Simulation summary

Formula & Symmetry & System & measured & Functional & Remark & Result \\
\hline
dicobalt carbide & Pnnm & -0.75% biaxial strain in the (001) plane & - & DFT-HSE06 & - & lowest optical phonon frequency at Γ (imaginary shown as negative) 148.8 1/cm \\
HfPtSe$_{3}$Te & P3m1 & -0.75% biaxial strain in the (0001) plane & - & optB88-vdW & - & volume 25.6 Å³/atom \\
Cs$_{2}$PdF$_{3}$Cl & Amm2 & - & - & DFT-r2SCAN & without LO-TO splitting & highest optical phonon frequency at Γ 500 1/cm \\
SrHfP$_{2}$ & R$\bar{3}$m & - & - & DFT (LDA) & - & volume 21.4 Å³/atom \\
Ti$_{3}$Te$_{2}$ & I4/mmm & on the lattice of Hf3Te2 & - & r2SCAN+D3(BJ) & - & average DOS within approximately ±0.2 eV of the Fermi level 0.891 states/eV per atom \\
BaIn$_{2}$ & Imma & - & - & MN15-L & - & average DOS within approximately ±0.2 eV of the Fermi level 0.260 states/eV per atom \\
palmierite-type strontium orthovanadate & - & - & optical gap = 3.75 eV (powder, diffuse reflectance edge) & DFT-HSE06 & - & computed band gap 5.28 eV \\
Ba$_{2}$SrNa & P4mm & - & - & DFT-PBEsol & - & heat of formation 0.03 eV/atom \\
SnZn$_{3}$SSe$_{3}$ & Pmm2 & - & - & vdW-DF3-opt2 & doubtful: the gap is so narrow that the bands may be inverted & direction-averaged hole mass m$_{h}$ (harmonic mean) 0.805 mₑ \\
Na$_{2}$BeGeS$_{4}$ & I$\bar{4}$ & - & - & DFT-PBEsol & - & volume 20.4 Å³/atom \\
Fe$_{4}$Pt$_{5}$ & I4/mmm & - & - & r2SCAN+rVV10 & - & volume 14.0 Å³/atom \\
SrSi2 & P4332 & - & - & DFT-r2SCAN & - & Voigt–Reuss–Hill shear modulus 35.30 GPa; VRH Young's modulus 89.38 GPa; elastic stiffness c11 91.08 GPa; elastic stiffness c12 49.93 GPa; elastic stiffness c44 50.68 GPa; largest normal-mode wavenumber at the simulation cell's Brillouin-zone center 410.3 1/cm \\